Computed values

EuTiO3 (Pm-3m, #221), under biaxial strain of +1.5% in the (001) plane
functional: SevenNet-l3i5 (machine-learned potential)
E_strain: 5.609 meV atom⁻¹
⟨σ∥⟩ (tension positive): 4.785 GPa

Ba2SrTi3O9 (P3m1, #156), +2% strain applied along the [1-100] axis
functional: HSEsol
computed bandgap: 3.46 eV

WMoS3Se (Cm, #8), under biaxial strain of +0.75% in the (100) plane
functional: r²SCAN+D3(BJ)
mh* (harmonic average over directions): 0.723 m_0
E_strain: 1.689 meV atom⁻¹
⟨σ∥⟩ (tension positive): 2.049 GPa

ScGaN2 (R-3m)
functional: PBE0
computed bandgap: 3.38 eV

GeScInSe4 (I-4m2), -1% uniaxial strain along [001]
functional: optB88-vdW
remark: doubtful
density of states N(E) averaged over approximately EF ± 0.2 eV: 0.213 states/eV per atom

4H-SnS2 (P63mc)
functional: PET-OMat-S+D3(BJ) (machine-learned potential)
E_f: -0.55 eV per atom
experiment: SnS2 (P-3m1): formation enthalpy = -154 kJ/mol (298 K)

RbLiTa2O6 (R32, #155)
functional: DFT-PBE
computed bandgap: 2.40 eV

TlAlF4 (I4/mcm, #140), under biaxial strain of +1.5% in the (110) plane
functional: DFT-PBE
computed bandgap: 4.12 eV

PbLa2TiO6 (R-3, #148)
functional: DFT (LDA)
remark: doubtful
me*: 3.33 m_0

FeCoNiPb (F-43m)
functional: PET-OMat-S (machine-learned potential)
lowest zone-center optical phonon frequency (negative if imaginary): 105.9 cm⁻¹

tetragonal perovskite PbVO3, under biaxial strain of +1.5% in the (001) plane
functional: CHGNet 0.3.0 (machine-learned potential)
remark: doubtful: it relaxed to a cell whose proportions differ from the given one's by over 8%
E_strain: 2.625 meV atom⁻¹
⟨σ∥⟩ (tension positive): 1.837 GPa

LaScO3 (P3m1, #156)
functional: DFT-PBE
computed smallest direct gap: 3.823 eV
experiment: LaScO3 (Pnma): band gap = 6.0 eV (onset of optical conductivity)

TlSrHg2 (Fm-3m, #225)
functional: WC
density of states N(E) averaged over approximately EF ± 0.2 eV: 0.511 states/eV per atom
average vF: 8.734 10⁵ m/s

Y4ZnP4O (P-43m, #215)
functional: SevenNet-0 (machine-learned potential)
remark: without LO-TO splitting
highest-frequency Γ mode without LO–TO splitting: 475 cm⁻¹

Sr2WO5 (Pnma, #62), under biaxial strain of +2% in the (001) plane
functional: DFT-PBE
E_strain: 4.236 meV atom⁻¹
⟨σ∥⟩ (tension positive): 2.253 GPa

Ag3In3SnSb (Pm, #6)
functional: DFT (LDA)
E_f: 0.03 eV per atom

NiSbTe4 (P2/m, #10)
functional: PBE+D3(BJ)
density of states N(E) averaged over approximately EF ± 0.2 eV: 0.595 states/eV per atom

Cu2TaNbO6 (R3, #146), 6 GPa
functional: DFT-PBE
remark: doubtful
mh* (harmonic average over directions): 2.212 m_0

LiFeI4, ultrathin sheet
functional: DFT (LDA)
a: 3.956 Å
lattice constant b: 6.732 Å
mean nearest-neighbour (NN) spacing: 2.680 Å
vertical distance between the top and bottom atoms: 3.134 Å

Co2Ge (Pnma, #62), under biaxial strain of -1% in the (010) plane
functional: PET-OMat-S (machine-learned potential)
E_strain: 2.049 meV atom⁻¹
⟨σ∥⟩ (tension positive): -2.901 GPa

AlGa2N3 (Imm2, #44), under biaxial strain of +1% in the (001) plane
functional: PET-OMat-S (machine-learned potential)
lowest zone-center optical phonon frequency (negative if imaginary): 175.3 cm⁻¹

B2 ZrRu
functional: DFT-PBE
remark: doubtful: it includes the strain energy of another functional's geometry
E_f: -0.64 eV per atom
experiment: formation enthalpy = -137 kJ/mol (calorimetry)

Co3Ir (Pmm2)
functional: DFT (LDA)
remark: doubtful: it includes the strain energy of another functional's geometry
E_f: 0.07 eV per atom

CrMnPBi (P3m1, #156)
functional: DFT (r2SCAN)
density of states N(E) averaged over approximately EF ± 0.2 eV: 0.656 states/eV per atom
average vF: 3.494 10⁵ m/s
near-EF spin polarization: -25.60 %
maximum local spin moment: 3.090 μB